Computed values

Q: What does PBEsol give for NbCrRu₂N₄ (No. 156)?
A: The density is 8.609 g/cm³, the average distance from each atom to its closest neighbor is 2.060 Å, the lattice parameter along the a axis is 2.885 Å, the c-axis lattice parameter is 10.78 Å and the mean Nb-site bond distance (CN = 6) is 2.134 Å.

Q: What does PBEsol give for C15 YIr₂ (-0.5% biaxial strain parallel to (001))?
A: The density is 15.02 g/cm³, the average distance from each atom to its closest neighbor is 2.789 Å, the shortest Y–X distance (X in the first shell) is 3.094 Å, the first-shell Y bond distance (max.) is 3.240 Å and the relative change in the (001) interplanar spacing is 0.531 %.

Task: estimate the PBEsol result for Fe₃GaN (No. 221).
Answer: density 8.351 g/cm³, average distance from each atom to its closest neighbor 1.994 Å, lattice parameter along the a axis 3.683 Å and mean Ga-site bond distance (CN = 12) 2.604 Å
Experimentally, it has a = 3.797 Å (powder, X-ray diffraction).

Q: What does PBEsol give for InN (P-6m2)?
A: The density is 8.200 g/cm³, the average distance from each atom to its closest neighbor is 2.360 Å, the lattice parameter along the a axis is 3.216 Å, the c-axis lattice parameter is 2.913 Å and the minimum In–neighbor distance d_min is 2.360 Å.
Experiment gives InN (wurtzite, P63mc) a density of 6810 kg/m³ (300 K).

Q: What does LDA give for CrMn₂GaN (No. 123) (P4/mmm ordered phase, 33% dissimilar pairs)?
A: The density is 7.986 g/cm³, the average distance from each atom to its closest neighbor is 2.000 Å, the lattice parameter along the a axis is 3.714 Å and the c-axis lattice parameter is 7.403 Å.

Task: estimate the PBEsol result for WFeCo₃Cu₃ (No. 115).
Answer: density 11.11 g/cm³, average distance from each atom to its closest neighbor 2.498 Å, lattice parameter along the a axis 3.546 Å, c-axis lattice parameter 7.213 Å and mean W-site bond distance (CN = 12) 2.536 Å

Q: What does r²SCAN+D3(BJ) give for MgSn₃O₄ (No. 25)?
A: The density is 5.394 g/cm³, the average distance from each atom to its closest neighbor is 2.093 Å, the lattice parameter along the a axis is 3.777 Å, the unit-cell parameter b is 7.600 Å, the c-axis lattice parameter is 4.767 Å and the mean Mg-site bond distance (CN = 4) is 1.995 Å.

Q: What does PBE give for NiO (No. 194)?
A: The density is 6.677 g/cm³, the average distance from each atom to its closest neighbor is 2.104 Å, the lattice parameter along the a axis is 2.913 Å, the c-axis lattice parameter is 5.054 Å and the mean Ni-site bond distance (CN = 6) is 2.104 Å.
Measurements on NiO (fcc, Fm-3m) find a density of 6.72 g/cm³.